DFT results

1. α-Pt2Si, at a pressure of 6 GPa: PBEsol resistivity ρ at 300 K 4.0 micro-ohm cm [measured: Pt2Si (I4/mmm): resistivity = 35.2 μΩ cm (film, 295 K, four-point probe)]